{"compound": "NaI", "space_group": "Fm-3m", "system": "(110) surface, 6.8 Å film", "method": "vdW-DF-cx", "E_vac − E_VBM [eV]": 5.5, "experiment": "NaI (Fm-3m): ionisation energy = 7.3 eV (photoemission threshold)"}
{"compound": "ZnCl2", "space_group": "P42/nmc", "system": "isolated sheet, 2 layers", "method": "PBE+D3(BJ)", "E_vac − E_VBM [eV]": 7.7}
{"compound": "rocksalt AlN", "system": "(0 0 1) facet, 6.1 Å film", "method": "r2SCAN meta-GGA", "E_vac − E_CBM [eV]": 1.3, "experiment": "AlN (phase not stated): electron affinity = 1.9 eV (clean surface, approximate)"}
{"compound": "Sn2GeSiO8", "space_group": "C2", "method": "LAK", "remark": "doubtful", "direction-averaged hole mass m_h (harmonic mean) [mₑ]": 4.629}
{"compound": "VWCo2Si2", "space_group": "Pmc21", "method": "GGA-PBEsol", "unit cell dimension a [angstrom]": 3.530, "cell parameter along the b axis [angstrom]": 6.814, "unit-cell parameter c [angstrom]": 5.972}
{"compound": "NaCl-type HfC", "system": "(0 0 1) facet, 11.6 Å film", "method": "GGA-PBE", "average nearest-neighbor distance ⟨d_NN⟩ [angstrom]": 2.278, "slab thickness d between the centres of the outermost atoms [angstrom]": 9.299, "separation of the closest pair of atoms [angstrom]": 2.224}
{"compound": "Ga4Se3S", "space_group": "P3m1", "system": "neutral Ga-on-S antisite, 32-atom cell", "method": "PBE+D3", "calculated E_gap (HOMO-LUMO) [eV]": 0.000}
{"compound": "Ni4InSb", "space_group": "P-6m2", "system": "(11-20) facet, 4.2 Å film", "method": "vdW-DF-cx", "E_vac − E_F [eV]": 4.4}
{"compound": "full-Heusler Co2ZrGa", "space_group": "Fm-3m", "system": "Pb substituting for Ga, 1 in 8", "method": "PET-OMat-S (machine-learned potential)", "substitutional energy [eV]": 1.7}
{"compound": "Na3BSe2S", "space_group": "Cc", "method": "DFT-LDA", "mean atomic volume [Å3/atom]": 21}
{"compound": "MoSTe", "space_group": "R3m", "system": "As substituting for S, 25% As", "method": "DFT-LDA", "calculated E_gap (HOMO-LUMO) [eV]": 0.000}
{"compound": "Ga2LaYO6", "space_group": "R32", "method": "r2SCAN meta-GGA", "ρ [g/cc]": 6.748, "average nearest-neighbor distance ⟨d_NN⟩ [angstrom]": 2.038, "unit cell dimension a [angstrom]": 5.479, "unit-cell parameter c [angstrom]": 13.16, "average distance from Y to its 3 nearest neighbors [angstrom]": 2.250, "average distance from La to its 3 nearest neighbors [angstrom]": 2.375}
{"compound": "SnCSi6", "space_group": "R3m", "system": "Sb substituting for Sn, 1 in 4", "method": "optB86b-vdW", "density of states within about 0.4 eV of the Fermi energy [states/eV per atom]": 0.175}
{"compound": "In2SeS", "space_group": "P63mc", "system": "sheet, 1 layer", "method": "HSE06@PBE", "calculated E_g [eV]": 2.5}
{"compound": "ZnV2O6", "space_group": "C2", "system": "neutral Zn vacancy, 36-atom cell", "method": "GGA-PBE", "average displacement of first-nearest-neighbor atoms away from the defect site [angstrom]": 0.123, "maximum atomic displacement in the host lattice [angstrom]": 0.831}
{"compound": "HfWN2", "space_group": "P-6m2", "method": "vdW-DF-C09", "density of states within about 0.4 eV of the Fermi energy [states/eV per atom]": 0.285}
{"compound": "InGaAl5As7", "space_group": "P1", "system": "v_As^0 defect (site 3 of 7), 28-atom cell", "method": "GGA-PBEsol", "remark": "doubtful", "total magnetic moment per cell [μB]": 0.000, "largest local magnetic moment (spin contribution) [μB]": 0.000}
{"compound": "In3GaAl3As7", "space_group": "Cm", "method": "GGA-PBEsol", "unit cell dimension a [angstrom]": 7.165, "cell parameter along the b axis [angstrom]": 4.136, "unit-cell parameter c [angstrom]": 23.81}
{"compound": "NbSeSBr2", "space_group": "C2/m", "system": "isolated sheet, 1 layer", "method": "PBE+D3(BJ)", "enthalpy of formation [eV atom⁻¹]": -0.9}
{"compound": "Li3Ag3Sn2", "space_group": "Pmmm", "method": "GGA-PBE", "density of states within about 0.4 eV of the Fermi energy [states/eV per atom]": 0.318}
{"compound": "1T-TaS2", "space_group": "P-3m1", "system": "sheet, 3 layers", "method": "r2SCAN meta-GGA", "E_vac − E_F [eV]": 5.1, "experiment": "TaS2 (P-3m1): work function = 5.2 eV"}
{"compound": "Ge7C", "space_group": "P3m1", "system": "v_Ge^0 defect (site 7 of 7), 32-atom cell", "method": "GGA-PBEsol", "average displacement of first-nearest-neighbor atoms away from the defect site [angstrom]": -0.372, "maximum atomic displacement in the host lattice [angstrom]": 0.401}
{"compound": "ScSb3Se2Te4", "system": "v_Sb^0 defect (site 3 of 3) in a sheet, 20-atom cell, from the pure elements", "method": "revPBE", "remark": "doubtful: it includes the strain energy of another functional's geometry", "ΔE_f [eV]": 1.2}
{"compound": "NiAs-type CrTe", "space_group": "P63/mmc", "system": "(10-10) surface, 14.0 Å film", "method": "DFT-LDA", "density of states within about 0.2 eV of the Fermi energy [states/eV per atom]": 0.701, "near-E_F spin polarization [%]": 39.84, "largest local magnetic moment (spin contribution) [μB]": 3.809}